Calculations on calcium silicon nitride (I4̄2d, tetragonal) with an estimate of Ce³⁺'s light (PBEsol ΔSCF and a learned potential's force constants, scaled to measurement) yield an estimated photon energy of 5d → 4f emission from trivalent cerium of 2.38 eV. With r2SCAN, we obtain for YAl₇N₈ (Pmc2₁, orthorhombic) a ΔH_f of -1.56 eV per atom. Calculations on YInO₂ (R3̄m, rhombohedral) with r²SCAN+rVV10 yield a ΔH_f of -2.67 eV per atom. With the study of a defect in DD-RSH-CAM (with r²SCAN+rVV10's lattice and size correction), we obtain for a S-site vacancy (V_S) in AcSCl (R3̄m, rhombohedral) a defect acceptor level above the VBM (DD-RSH-CAM) of 4.55 eV, a DD-RSH-CAM depth of the defect's deepest level from the nearer band edge of 1.74 eV and a DD-RSH-CAM depth of the anion-vacancy donor level below the CBM of 1.30 eV. With r²SCANh, we obtain for CaCuP (P63/mmc) a calculated VBM–CBM gap of 0.50 eV. When CaCuP (hexagonal, planar Cu-P sheets, P63/mmc) is measured, the optical gap is 2.5 eV (film, optical transmission and reflection). Calculations on La₂LuGa₄AlO₁₂ (Ibca, orthorhombic) with r2SCAN yield an ionisation energy of a hydrogen-like donor of 34.25 meV, an effective donor Bohr radius a_D of 15.3 Å and a static relative permittivity ε_r screening a point charge of 13.6. With HSE06, we obtain for CaCN2 (R-3m) a ΔH_f of -0.90 eV per atom. Experiment gives it a formation enthalpy of -84 kcal/mol (298 K). With HSE06, we obtain for Sr₄Ce₄O₁₁(O₂) (Pm, monoclinic) a calculated VBM–CBM gap of 4.04 eV.